PET-OMat-S (machine-learned potential) gives trigonal NaIrS₂ [#164] a V/N of 18.4 Å³/atom.
HSE06 hybrid DFT gives rhombohedral Ba₂LaTaO₆ [#148] ([11̄00] axis strained uniaxially by +0.8%) a V/N of 16.1 Å³/atom.
DFT (PBEsol) predicts that hexagonal Mg₃La [#194] has a V/N of 26.6 Å³/atom. Measurements on Mg3La (Fm-3m) find a volume of 26.16 Å³/atom (diffraction).
rMS-RPBEl predicts that HgBiAs [P3m1] has a V/N of 28.2 Å³/atom.
r²SCAN+SOC gives tetragonal Rh₂PdAuNi₄Ge₄ [#107] (biaxially strained by -0.8% in the (001) plane) a V/N of 13.3 Å³/atom.
HSE06 hybrid DFT gives orthorhombic AgAuCuTaTe₄ [#16] a V/N of 30.9 Å³/atom.
WC predicts that tetragonal VZnAl₂ [#119] has a V/N of 14.1 Å³/atom.
HISS gives rhombohedral TiVC [#166] a V/N of 11.6 Å³/atom.
r2SCAN meta-GGA predicts that NbPdAl [I4mm] has a V/N of 15.5 Å³/atom.
r2SCAN meta-GGA gives orthorhombic HfV₃C₂N₂ [#47] a V/N of 9.8 Å³/atom.
r2SCAN meta-GGA predicts that α-stannous sulfide has a V/N of 25.5 Å³/atom. In the lab, SnS (Pnma) shows a volume of 24.19 Å³/atom (diffraction).
MS2 gives trigonal Hf₂N₂S [#164] (under 4 GPa pressure) a V/N of 13.7 Å³/atom.
PET-MAD-S 1.6 (machine-learned potential) predicts that trigonal BaZnO₂ (barium zinc oxide) [#152] ([11̄00] axis strained uniaxially by -2%) has a V/N of 16.7 Å³/atom. In the lab, unstrained BaZnO2 (P3121) shows a volume of 17.00 Å³/atom (diffraction).
HSE06 hybrid DFT gives CdGa4Bi4Te [R3m] (+1.5% biaxial strain in the (11-20) plane) a V/N of 33.4 Å³/atom.
r²SCAN+D4 predicts that monoclinic Sb₂O₂S [#11] has a V/N of 21.7 Å³/atom.
r2SCAN meta-GGA gives SrPtO3 [Cmcm] a V/N of 12.5 Å³/atom.
SevenNet-0+D3(BJ) (machine-learned potential) predicts that ScInO3 [Pnma] has a V/N of 12.1 Å³/atom.
optPBE-vdW gives trigonal CaAl₂C₂ [#164] (under 4 GPa pressure) a V/N of 12.8 Å³/atom.
AM05 gives Au (gold) ([110] axis strained uniaxially by +2%) a V/N of 17.0 Å³/atom. In the lab, unstrained Au (Fm-3m) shows a volume of 16.96 Å³/atom (diffraction).
r²SCAN+D3(BJ) gives orthorhombic BaSnF₆ (barium hexafluorostannate) [#67] a V/N of 14.5 Å³/atom.
r²SCAN+rVV10 gives monoclinic Sn₃GeSe₄ [#8] a V/N of 31.3 Å³/atom.
r2SCAN meta-GGA predicts that monoclinic TaW₂Nb [#6] has a V/N of 16.8 Å³/atom.
r²SCAN0+SOC predicts that CdPb3SSeTe2 [Cm] has a V/N of 31.7 Å³/atom.
r²SCAN+rVV10 predicts that cubic V (vanadium metal) [#223] has a V/N of 13.4 Å³/atom. In experiments on V (Im-3m), the volume is 13.73 Å³/atom (diffraction).